Calculated properties

DFT (PBEsol) run on ordered LaBr2.5Cl0.5 [Pm] finished: formation energy = -2.25 eV per atom
DFT (PBE) run on M'-YTaO4, (010) face, 5.5 Å thick finished: mean distance to the nearest neighbour = 1.954 Å, distance between the film's outermost nuclei = 4.562 Å, shortest distance between two atoms = 1.847 Å
revPBE+D3(BJ) run on ordered Si0.75Ge0.25O2 [C2] (remark: doubtful: it includes the strain energy of another functional's geometry) finished: energy of mixing from SiO2 and GeO2 in the P41212 structure = 5.184 meV/atom
DFT (PBE) run on BaIn4Si3 [P4/mmm], point defect V(Si)^0 (5-fold site), supercell of 32 atoms finished: density of states within about 0.4 eV of the Fermi level = 0.480 states/eV per atom
GLLB-SC run on Hf3ZrS8 [P-3m1] finished: hole mass (harmonic mean over directions) = 0.724 m_e
DFT (PBEsol) run on In2GaPAs2 [P3m1], point defect In(As)^0 (next to 4 In), supercell of 24 atoms finished: calculated gap between filled and empty levels = 0.000 eV
r2SCAN meta-GGA run on Au3In [Pmmn], point defect V(In)^0, Au-rich case, periodic cell with 32 atoms (remark: doubtful: it includes the strain energy of another functional's geometry) finished: formation energy = 0.43 eV
DFT-LDA run on GaB2As3 [P3m1], point defect C(B) (site 1 of 2), 1/8 substitution (remark: doubtful: it includes the strain energy of another functional's geometry) finished: substitution energy = 2.84 eV
r2SCAN meta-GGA run on TaAsP [C2/m] finished: volume = 17.1 Å³ per atom
DFT (PBE) run on InCu2Sb [P-6m2] finished: density of states within about 0.2 eV of the Fermi level = 0.318 states/eV per atom, mean Fermi velocity = 9.712 10⁵ m/s, shear modulus (Hill average) = 30.67 GPa, Young's modulus (Hill average) = 81.24 GPa, elastic constant C11 = 109.9 GPa, elastic constant C12 = 72.38 GPa
DFT (PBE) run on Zn2TiO4 [P4122], Cu substituting for Zn (4-fold site), 1 in 8 finished: calculated widest gap near the Fermi level = 1.729 eV, calculated gap between filled and empty levels = 0.000 eV [observed: undoped Zn2TiO4 (cubic inverse spinel, Fd-3m): optical gap = 3.44 eV (direct Tauc plot, phase assigned within multiphase powder, diffuse reflectance Tauc plot)]
HSE06 hybrid DFT run on PbSnSSe [R3m] finished: calculated band gap = 0.44 eV
DFT (PBE) run on rock-salt ZnO [Fm-3m], point defect Mg(Zn), 1/16 substitution finished: calculated gap between filled and empty levels = 0.806 eV
WC run on Nb2AsP [Imm2], (010) surface, 6.8 Å film finished: density of states within about 0.2 eV of the Fermi level = 0.580 states/eV per atom
r2SCAN meta-GGA run on Pb4SnS3Te2 [I4mm], (010) face, 9.3 Å thick finished: ionization potential = 4.10 eV
DFT (PBE) run on orthorhombic Cu2GeSe3 finished: volume = 22.4 Å³ per atom [observed: Cu2GeSe3 (Cc): volume = 21.48 Å³/atom (293 K, diffraction)]
DFT (PBEsol) run on ordered Mg0.5Cd0.5S [P3m1], (11-20) face, 12.2 Å thick finished: calculated band gap = 2.28 eV
DFT (PBEsol) run on SiO2 [Pna21], (010) face, 14.2 Å thick finished: electron affinity = 4.46 eV [observed: SiO2 (amorphous): electron affinity = 0.9 eV (300 K, approximate)]
r2SCAN meta-GGA run on SrAg4CdO4 [C2], point defect V(Ag)^0 (site 1 of 2), 30-atom supercell, elemental reference states (remark: doubtful: it includes the strain energy of another functional's geometry) finished: formation energy = 1.49 eV
DFT (PBE) run on FeB-type HfSi [Pnma], (001) surface, 10.5 Å film finished: surface energy = 2.32 J/m²
r2SCAN+rVV10 run on B3N2P [P3m1], point defect V(B)^0 (next to 4 N), supercell of 24 atoms (remark: doubtful) finished: density of states within about 0.4 eV of the Fermi level = 0.107 states/eV per atom
DFT (PBE) run on NbP [I41md], (110) face, 10.6 Å thick (remark: doubtful: it includes the strain energy of another functional's geometry) finished: surface energy = 2.22 J/m²
optB88-vdW run on RuNiSi2 [P21], point defect Ir(Ru), with 25% iridium finished: calculated gap between filled and empty levels = 0.000 eV
DFT (PBE) run on ordered In0.5Al0.5N [R3m], (11-20) face, 10.0 Å thick finished: calculated band gap = 0.84 eV [observed: In0.5Al0.5N (alloy, wurtzite, P63mc): optical gap = 2.56 eV (film, sputtered on sapphire, degenerate n-type 10^20-10^21 cm-3, Burstein-Moss shifted)]